DFT results

When L21 Au2TiIn is calculated with r2SCAN, the volume is 18.0 Å³ per atom. In experiments on it, the volume is 17.38 Å³/atom (diffraction). We ran r2SCAN on CsCr2OS2 (P4/mmm, No. 123) and found that its volume is 19.8 Å³ per atom. When Cu2SO4 (Fddd, No. 70) is calculated with r²SCAN+rVV10, the volume is 12.1 Å³ per atom. We ran r²SCAN+rVV10 on Na5Te3 (Fmmm) and found that its volume is 33.0 Å³ per atom.